DFT results

DFT (PBEsol) predicts that the (100) surface plane of plutonium oxyfluoride [P4/nmm] (film thickness 7.8 Å) has an average nearest-neighbour interatomic distance of 2.272 angstrom, a slab thickness between the outermost nuclei of 5.783 angstrom and a minimum interatomic distance of 2.186 angstrom.
hybrid DFT (HSE06) gives the (001) surface of YRu4P2 [P42/mnm] (7.5 Å film) a WF of 4.17 eV.
rev-vdW-DF2 predicts that a v_Rb⁰ center in Rb2PdSe2 [Immm] (35-atom simulation cell, with respect to the elemental phases) (remark: doubtful: it includes the strain energy of another functional's geometry) has a formation energy E_f of 2.46 eV.
DFT (r2SCAN) predicts that Al substituting for Cr in Cr3Ge [Pm-3n] (1 in 24) has a D(E) averaged from about 0.4 eV below to about 0.4 eV above EF of 0.713 states/eV per atom.
hybrid DFT (HSE06) predicts that a v_N⁰ center (next to 3 Al and 1 In) in ordered In0.2Al0.8N [Imm2] (50-atom simulation cell, with respect to the elemental phases) has a formation energy E_f of 4.64 eV.
DFT-LDA gives Hf2ZrW3N6 [P3] (remark: doubtful: it includes the strain energy of another functional's geometry) a formation energy referenced to the P-6 phases of HfWN2 and ZrWN2 of 2.456 meV atom⁻¹.
DFT (PBEsol) predicts that the (11-20) surface plane of calcium nitride hydride [R-3m] (film thickness 14.1 Å) has an ionisation energy of 2.94 eV.
DFT (PBEsol) predicts that an Y_i⁰ center in Y8SbAs3Te4 [R-3m] (32-atom simulation cell, with respect to the elemental phases) has a formation energy E_f of 4.45 eV.
DFT (r2SCAN) predicts that the (100) surface plane of BaAgCuSb2 [P4/nmm] (film thickness 9.4 Å) has a surface energy of 0.65 J m-2.
As measured, Sc2S3 (Fddd) has a formation enthalpy of -1171.5 kJ/mol (298 K). N12 predicts that scandium sesquisulfide [C2/c] (remark: doubtful: it includes the strain energy of another functional's geometry) has a formation energy of -1.75 eV/atom.
DFT (r2SCAN) predicts that the (110) surface of Co4ZnAl5 [P4/mmm] (8.0 Å film) has a D(E) averaged from about 0.2 eV below to about 0.2 eV above EF of 0.588 states/eV per atom.
DFT-LDA predicts that WSnF5 [C2/c] (remark: without LO-TO splitting) has a top zone-centre optical mode of 576 cm⁻¹.
DFT (r2SCAN) gives the (10-10) surface of La3Pd2CuIn3 [P-62m] (19.7 Å film) a WF of 2.67 eV.
BEEF-vdW gives a neutral H interstitial in NiCu15 [P-6m2] (48-atom cell, Cu-rich) (remark: doubtful: it includes the strain energy of another functional's geometry) a formation energy E_f of 0.56 eV.
DFT (r2SCAN) gives a Cu_Pd center in Ba5Pd2Sn [Fmmm] (site fraction 1/8) a lattice constant a of 12.34 angstrom, a b-axis lattice constant of 12.40 angstrom, a cell length c of 16.00 angstrom, a ⟨dNN⟩ at the dopant site of 2.596 angstrom and a per-atom volume change ΔV/V0 of 0.575 %.
HSEsol gives CoCrAs2 [Pmn21] a D(E) averaged from about 0.4 eV below to about 0.4 eV above EF of 0.305 states/eV per atom, a spin polarization around the Fermi energy of 31.52 % and a max. atomic spin moment ms of 2.906 μ_B.
DFT (r2SCAN) predicts that ScRhCuSi2 [I-4m2] has a lattice constant a of 3.863 angstrom, a cell length c of 10.02 angstrom, a mass density of 5.944 g/cm³, an average nearest-neighbour interatomic distance of 2.453 angstrom and a minimum interatomic distance of 2.288 angstrom.
DFT (r2SCAN) gives the (110) surface plane of Rh3Pt [P4/mmm] (film thickness 7.6 Å) a theoretical band gap Eg of 0.00 eV.
DFT (PBEsol) predicts that C substituting for O (6-fold site) in KNbO3 [Amm2] (1 in 18) (remark: doubtful: differences from other cells or methods may come from unequal k-meshes, smearings or other settings) has a max. atomic spin moment ms of 1.015 μ_B.
As measured, Mg2GeO4 (Fd-3m) has a volume of 10.01 Å³/atom (diffraction). TM gives spinel magnesium orthogermanate an average volume per atom of 10.1 A^3/atom.
DFT (PBEsol) predicts that the (110) surface of WNi2 [Immm] (10.6 Å film) has a surface energy of 2.74 J m-2.
HSE12 predicts that an Al_Ti center (3-fold site) in Ti8C5 [R-3m] (site fraction 1/16) has a D(E) averaged from about 0.4 eV below to about 0.4 eV above EF of 0.284 states/eV per atom.
DFT (r2SCAN) predicts that Pd5Sn [C2/m] has an average volume per atom of 15.6 A^3/atom.
hybrid DFT (HSE06) gives a neutral Th vacancy in BaThP2O8 [C2/c] (48-atom cell, from the pure elements) (remark: doubtful: it includes the strain energy of another functional's geometry) a formation energy E_f of 20.53 eV.